First-principles data

At the PET-OMat-S (machine-learned potential) level, W5Ti3 (R32) (remark: without LO-TO splitting) shows an ω$_{max}$(Γ) of 328 cm^-1.

Experiment gives unstrained ZnSe0.5Te0.5 (alloy, F-43m) a band gap of 2.3 eV. According to PBE0, ordered ZnSe$_{0.5}$Te$_{0.5}$ (P$\bar{4}$m2) (under uniaxial strain of +3% in the [001] direction) has a theoretical E$_{g}$ of 2.31 eV.

Experiment gives unstrained Ag (cubic, Fm-3m) a resistivity of 1.59 μΩ cm (293 K). According to DFT-r2SCAN, 3C-Ag (ε$_{biax}$ = -0.75% in the (001) plane) has a ρ(300 K) of 1.8 μΩ·cm.

According to DFT-r2SCAN, hcp Hf (P6$_{3}$/mmc) (ε$_{biax}$ = +2% in the (0001) plane) has a density of states within about 0.2 eV of the Fermi energy of 0.659 states/eV per atom, a Fermi-surface average of v$_{F}$ of 4.793 10⁵ m/s, a ħω_p (directional average) of 4.329 eV, an intraband plasma frequency ω$_{p}$ (E ∥ ab) of 4.341 eV, a bare c-axis plasma frequency ω$_{p}$,c of 4.303 eV and a ⟨ρλ⟩ (orientational average) of 13.94 10⁻¹⁶ Ω m².

Experiment gives NbC0.5 (alloy, orthorhombic) a band gap of 0 eV (a metal, no gap). According to DFT-PBEsol, Nb2C (P-3m1) has a theoretical E$_{g}$ of 0.00 eV.

When LaPb3 (Pm-3m) is measured, the formation enthalpy is -0.594 eV per atom (give or take 0.022, at 300 K, by direct isoperibol calorimetry). At the WC level, LaPb$_{3}$ (Pm$\bar{3}$m) shows a formation energy per atom of -0.48 eV per atom.

Experimentally, unstrained BP (adamantine, F-43m) has a band gap of 2.0 eV (300 K). At the GW (G₀W₀@PBE) level, zinc-blende BP ((001) in-plane biaxial strain of +2.4%, no out-of-plane cell relaxation) shows a theoretical E$_{g}$ of 1.65 eV.

At the DFT-PBEsol level, TlYSe$_{2}$ (R$\bar{3}$m) (remark: without LO-TO splitting) shows an ω$_{max}$(Γ) of 197 cm^-1.

Experimentally, MgS (Fm-3m) has a volume of 17.61 Å³/atom (diffraction). According to SevenNet-0 (machine-learned potential), rock-salt MgS has an atomic volume of 17.8 A^3/atom.

At the DFT-PBEsol level, fluorite-type ScH$_{2}$ (Fm$\bar{3}$m) (remark: without LO-TO splitting) shows an ω$_{max}$(Γ) of 1205 cm^-1.

As measured, Ta (Im-3m) has an electron–phonon coupling constant of 0.69 (empirical, from tunnelling or Tc measurements). At the DFT-r2SCAN level, bcc Ta shows an electron-phonon interaction constant lambda of 1.018 and an electron mean free path at 300 K of 3.364 nm.

According to GW (G₀W₀@PBEsol), ordered Ga$_{0.5}$Al$_{0.5}$N (P4/mmm) (P = 20 GPa) has a theoretical direct gap E$_{g}$,dir of 4.369 eV.

At the DFT-r2SCAN level, AlB2-type HfB$_{2}$ (P6/mmm) (P = 10 GPa) shows a density of states within about 0.2 eV of the Fermi energy of 0.094 states/eV per atom.

At the DFT-PBEsol level, ZrWC (P3m1) shows a ⟨ρλ⟩ (orientational average) of 31.23 10⁻¹⁶ Ω m², a basal-plane ρλ of 31.20 10⁻¹⁶ Ω m², a ρλ figure of merit for c-axis transport of 31.29 10⁻¹⁶ Ω m², a Poisson's ratio (Voigt–Reuss–Hill average) of 0.366, a polycrystalline longitudinal sound velocity of 5.342 km/s and a transverse elastic wave velocity in the polycrystal of 2.454 km/s.

Measurements on unstrained ZnO (wurtzite, P63mc) find a band gap of 3.37 eV (bulk). According to WC, wurtzite ZnO (ε$_{biax}$ = +3.6% in the (0001) plane) has a theoretical direct gap E$_{g}$,dir of 0.725 eV.

According to DFT (LDA), Na3Sc2InS6 (C2/m) has a hole effective mass (harmonic mean over directions) of 0.492 m_0.

At the DFT-r2SCAN level, ZrTi$_{2}$TaN$_{4}$ (P4mm) shows a minimum optical phonon frequency ω$_{min}$ at the Γ point (imaginary modes negative) of 125.2 cm^-1.

In the lab, BaSe (Fm-3m) shows a = 6.59 Å (powder, X-ray diffraction) and a density of 5.02 g/cm³ (B1). According to DFT-PBEsol, rock-salt BaSe (Fm$\bar{3}$m) has a lattice parameter along the a axis of 6.557 Å, a volumetric mass density of 5.096 g/cm^3, an average nearest-neighbor distance of 3.279 Å, a shortest Se–X distance (X in the first shell) of 3.279 Å and a maximum first-shell bond length around selenium of 3.279 Å.

According to DFT-r2SCAN, L12 TaCo3 (Pm-3m) (+2% uniaxial strain along [001]) has a basal-plane ρλ of 10.98 10⁻¹⁶ Ω m², a ρλ figure of merit for c-axis transport of 10.65 10⁻¹⁶ Ω m², an E(ε) − E(0) of 4.438 meV/atom and a uniaxial normal stress (compression negative) of 6.082 GPa.

In experiments on Sc2Co (I4/mcm), a = 6.377, c = 5.618 Å (diffraction). According to DFT-PBEsol, Sc$_{2}$Co (I4/mcm) has a volumetric mass density of 4.616 g/cm^3, an average nearest-neighbor distance of 2.674 Å, a lattice parameter along the a axis of 6.214 Å, a lattice constant c of 5.547 Å and a Sc-site bond length averaged over the 15 nearest neighbours of 3.136 Å.

As measured, LiAg (Pm-3m) has a volume of 15.90 Å³/atom (diffraction). At the MS2 level, B2 LiAg shows an atomic volume of 15.3 A^3/atom.

According to PET-OMAD-S (machine-learned potential), Heusler ZrNi$_{2}$Al has an atomic volume of 13.9 A^3/atom.

At the DFT-r2SCAN level, YInN$_{2}$ (P3m1) shows a theoretical E$_{g}$ of 0.93 eV.

At the AM05 level, AgAl$_{3}$ (I4/mmm) shows an atomic volume of 16.4 A^3/atom.